Calculated properties

formula, space group, case, functional, result, expt.
orthorhombic Ba₄Se₃Te, Pmmm, -, HSE06, lattice parameter a 4.757 angstrom; length of lattice vector b 6.758 angstrom; unit cell dimension c 9.542 angstrom; ρ 4.947 g cm⁻³; mean nearest-neighbour distance 3.332 angstrom; average distance between Se and its 6 nearest neighbours 3.354 angstrom, -
trigonal HfTaNbC₃, P3m1, "biaxial ε∥ = +2.4%, (112̄0) plane", r2SCAN, lattice parameter a 3.250 angstrom; unit cell dimension c 8.013 angstrom; ρ 11.27 g cm⁻³; mean nearest-neighbour distance 2.261 angstrom; shortest C nearest-neighbour distance 2.232 angstrom; longest center-to-vertex distance in the C coordination polyhedron 2.364 angstrom, -
orthorhombic Ca₂Co₂BSi, Immm, "biaxial ε∥ = -2%, (100) plane", r2SCAN, lattice parameter a 3.964 angstrom; length of lattice vector b 5.896 angstrom; unit cell dimension c 8.873 angstrom; ρ 3.795 g cm⁻³; mean nearest-neighbour distance 2.155 angstrom; shortest B nearest-neighbour distance 1.789 angstrom, -
ICl3, P-1, at 4 GPa, HSE06+D3, lattice parameter a 5.142 angstrom; length of lattice vector b 5.421 angstrom; unit cell dimension c 7.959 angstrom; ρ 3.811 g cm⁻³; mean nearest-neighbour distance 2.406 angstrom; shortest I nearest-neighbour distance 2.318 angstrom, "ICl3 (P-1): a = 5.48 Å (X-ray diffraction, on the paper's own axes); ICl3 (P-1) at ambient pressure: density 3.11 g/cm³ (298 K)"
triclinic SiAsS, P1̄, uniaxially strained by +2.4% along [100], HSE06+D3, lattice parameter a 4.512 angstrom; length of lattice vector b 5.816 angstrom; unit cell dimension c 6.309 angstrom; ρ 3.090 g cm⁻³; mean nearest-neighbour distance 2.227 angstrom; shortest As nearest-neighbour distance 2.390 angstrom, -
Pd4Si, Cmmm, -, r2SCAN, lattice parameter a 3.977 angstrom; length of lattice vector b 9.826 angstrom; unit cell dimension c 3.878 angstrom; ρ 9.945 g cm⁻³; mean nearest-neighbour distance 2.418 angstrom, Pd4Si (amorphous): density 10.3 g/cm³ (298 K)
monoclinic Ga₃AlN₄, Cm, -, HSE06, lattice parameter a 11.27 angstrom; length of lattice vector b 3.133 angstrom; unit cell dimension c 5.422 angstrom; ρ 5.135 g cm⁻³; mean nearest-neighbour distance 1.736 angstrom; β (conventional cell) 99.15 deg, -
trigonal In₂PSb, P3m1, -, r2SCAN, lattice parameter a 4.395 angstrom; unit cell dimension c 21.75 angstrom; ρ 5.235 g cm⁻³; mean nearest-neighbour distance 2.659 angstrom, -